Simulation summary

IrLa5S4 (space group I4/m, no. 87) by r²SCAN -> G-modulus 32 GPa, elastic modulus (E) 84 GPa
Be3Mg2Te5 (space group P21, no. 4) by r2SCAN+rVV10 -> heat of formation -0.65 eV/atom
(101)-oriented MgPbAg2S4 surface (space group I-4, no. 82) by r2SCAN+rVV10 -> surface energy per unit area 0.50 J m-2
(110)-oriented BiRhLi2 surface (space group F-43m, no. 216) by PET-MAD, on structures that it relaxed and DFT didn't (remark: on (110), O next to Li, H to Rh) -> MLIP activation barrier E_a for dissociation of adsorbed H2O at MLIP-optimized geometries 0.03 eV, E_TS for H2O dissociation (relaxed and evaluated with an ML potential) -1.01 eV, machine-learned force field (MLFF) energy of side-by-side H2O dissociation products at MLFF-optimized geometries -1.56 eV
Sr2SiO4 (space group Pnma, no. 62) by r²SCAN -> ρ 3.96 g/cm³, energy above the convex hull of competing phases 53 meV per atom, cohesive energy 6.05 eV/atom [lab value: density = 4.5 g/cm³ (orthorhombic, 298 K)]
Ba5Hf12N18 (space group P-31m) by r2SCAN, harmonic -> minimum optical phonon frequency at q = 0 (r2SCAN, imaginary given as negative) 41 1/cm, maximum Γ-point phonon frequency ω_max (r²SCAN, no non-analytic term correction) 613 1/cm, lowest r2SCAN phonon frequency at zone-boundary points q = G/2 (negative if imaginary) 21 1/cm, largest-magnitude imaginary frequency in the r2SCAN phonon spectrum (shown as negative, 0 if none) 0 1/cm, r²SCAN maximum phonon frequency ω_max 644 1/cm, average phonon frequency ⟨ω⟩ calculated with r2SCAN 313 1/cm
Nb2MoCN2 (space group Amm2), (120) surface by r²SCAN -> surface energy per unit area 2.55 J m-2
ordered Cs0.25Na0.75InTe2 (space group P4/mcc, no. 124) by r2SCAN+rVV10 -> G-modulus 7 GPa, elastic modulus (E) 19 GPa
Ga15AuAs15I (space group Pm, no. 6) by r2SCANh -> magnetic moment 0.00 Bohr magnetons per atom
(10-10)-oriented Sn6NbZr3Y6 surface (space group P312, no. 149) by r²SCAN (remark: on the Y side of (10−10), next to Y and Zr) -> r2SCAN energy of CH4 fragments coadsorbed on neighboring sites -0.84 eV
BeLi2SiSe4 (space group Pc, no. 7) by r²SCAN -> DOS effective mass of electrons m_de 2.12 m₀, m*_DOS,h 1.12 m₀, smallest splitting between the lowest and next conduction bands near the conduction band minimum 0.00 eV, lightest principal electron mass 0.60 m₀, electron effective mass in the heaviest direction 1.95 m₀, energy of the lowest opposite-spin conduction state above the conduction band minimum 0.00 eV
(001)-oriented AgAsO2F2 surface (space group Cmmm, no. 65) by r²SCAN -> surface energy per unit area 0.46 J m-2
CdMg2S3 (space group Cmc21, no. 36) by HSE -> theoretical minimum direct energy gap 3.70 eV, theoretical band gap with SOC 3.67 eV
V2O5 (space group I4/m, no. 87) by r2SCAN+D4 -> volume per atom 16.7 Å3/atom [lab value: V2O5 (Pmmn): volume = 12.91 Å³/atom (diffraction)]
sodalite-type Al6Ca4O12S (space group I-43m, no. 217) by r²SCAN -> heat of formation -3.24 eV/atom
NiCs2Sb2 (space group Cmcm, no. 63) by r²SCAN -> volume per atom 38.0 Å3/atom
ScPd11LaCa11F72 (space group P1, no. 1) by r²SCAN -> heat of formation -2.66 eV/atom
pseudowollastonite-type BaGeO3 by r²SCAN -> theoretical minimum direct energy gap 4.34 eV, theoretical band gap with SOC 4.28 eV
Ti2Ta2Mo3Si2N10 (space group R3m) by r²SCAN -> ρ 7.95 g/cm³, energy above the convex hull of competing phases 102 meV per atom, cohesive energy 6.35 eV/atom, DOS at the Fermi level 0.18 per eV per atom
(013)-oriented Al2Ag6Mg surface (space group Immm, no. 71) by the study of adsorption in HSE06 (starting from r2SCAN's structures) -> HSE06-calculated oxygen adsorption energy ΔE_O -0.71 eV
Ti7Sr2Ba4Rb2O20Cl2 (space group Fmm2, no. 42) by r2SCAN+rVV10 -> heat of formation -3.30 eV/atom
Ta2O5 (space group C2/m) by r²SCAN -> ρ 7.59 g/cm³, energy above the convex hull of competing phases 13 meV per atom, cohesive energy 7.34 eV/atom [lab value: Ta2O5 (orthorhombic): density = 8.02 g/cm³ (theoretical density); Ta2O5 (rhombic): cohesive energy = 7.1745 eV per atom (0 K)]
Ag2Ge2O7 (space group C2/c, no. 15) by HSE -> theoretical VBM–CBM gap 1.81 eV
BaBeSi (space group P4/nmm) by r²SCAN -> ρ 3.53 g/cm³, cohesive energy 3.71 eV/atom, DOS at the Fermi level 0.266 per eV per atom